DFT results

Compound  Space group  System  experimental value  Method  Remark  Result
BeCd3STe3  No. 160  -  -  B3LYP  -  theoretical smallest valence-to-conduction band gap at the same k-point 1.550 eV
PbSi2Ge3  No. 156  -  -  optB88-vdW  -  theoretical bandgap energy 0.00 eV
TiAgAl  P63/mmc  on the lattice of TiPdAl  -  HISS  -  theoretical bandgap energy 0.00 eV
ScCdGa  No. 187  -  -  r²SCAN  -  basal-plane ρλ 13.92 10⁻¹⁶ Ω m²; (ρλ)_c 10.39 10⁻¹⁶ Ω m²
RbSrCO3F  No. 187  -  -  r²SCAN+D3(BJ)  without LO-TO splitting  ω_max(Γ) 1449 cm^-1
CaLu2O4  No. 63  -  -  r²SCAN  -  theoretical bandgap energy 3.48 eV
delafossite cuprous aluminate  No. 166  -  volume 10.04 Å³/atom (diffraction)  r²SCAN  -  atomic volume 9.9 Å³ per atom
Mg2V2I3Br5  No. 8  -  -  PET-OMat-S+D3(BJ) (machine-learned potential)  not the ground state  atomic volume 28.2 Å³ per atom
Cs2GeF2Cl4  No. 139  biaxially strained by +2% in the (001) plane  -  r²SCAN  -  mean high-frequency relative permittivity 2.404; n_∞ (orientational average) 1.550; optical birefringence (extraordinary minus ordinary) -0.058
MgAl2SnO6  No. 146  biaxially strained by +1% in the (0001) plane  -  r²SCAN  without LO-TO splitting  ω_max(Γ) 699 cm^-1
ScAl2N3  P-6m2  -  -  r²SCAN  without LO-TO splitting  ω_max(Γ) 801 cm^-1
GeSe  R-3m  +1.2% shear strain between [1-100] and [11-20]  -  rVV10  -  elastic strain energy 0.381 meV atom⁻¹; shear stress τ 0.404 GPa
Cd5S2Se2Te  No. 160  -  -  AK13  -  CBM effective mass 0.23 m_e
Zr2CdZn6  No. 191  -  -  SG4  -  lowest optical-branch frequency at the BZ center (negative for an imaginary mode) 83.65 cm^-1
ZrNb4  No. 12  -  -  r²SCAN  -  lowest optical-branch frequency at the BZ center (negative for an imaginary mode) 44.08 cm^-1
Ga7As6N  No. 119  -  -  PBEsol  -  Hill-averaged shear modulus G_H 45.39 GPa; isotropic Young's modulus in the Voigt–Reuss–Hill (VRH) scheme 113.8 GPa; C11 148.0 GPa; C12 31.66 GPa; C13 55.20 GPa; C33 114.8 GPa
SnFCl  P4/nmm  -  -  PBEsol  without LO-TO splitting  ω_max(Γ) 282 cm^-1
TaV2W3C3  No. 156  -  -  AM05  -  electronic density of states near the Fermi level (within about 0.2 eV) 0.402 states/eV per atom
AgLi2LaP2  No. 164  -  -  r²SCAN  doubtful  hole effective mass m_h* harmonically averaged over directions 0.440 m_e
Hf4AsSnN2  No. 187  constrained to the Hf4AuSnN2 lattice  -  r²SCAN  -  electronic density of states near the Fermi level (within about 0.2 eV) 0.372 states/eV per atom
Mg3Mn2HgTe6  No. 156  -  -  LDA+U  not the ground state  magnetization M 0.83 Bohr magnetons per atom
Ba2InRh3O8  No. 160  -  -  HSE06  -  enthalpy of formation -1.56 eV per atom
Ga4BAs5  I-4m2  -  -  revPBE0  -  atomic volume 21.1 Å³ per atom
YCuS2  P-421m  -  -  PBEsol  -  C33 110.5 GPa; C44 27.00 GPa; Voigt-Reuss-Hill Poisson ratio ν_VRH 0.345; polycrystalline P-wave velocity 5.236 km s⁻¹; isotropic aggregate V_S 2.544 km s⁻¹; θ_D^el 314.4 K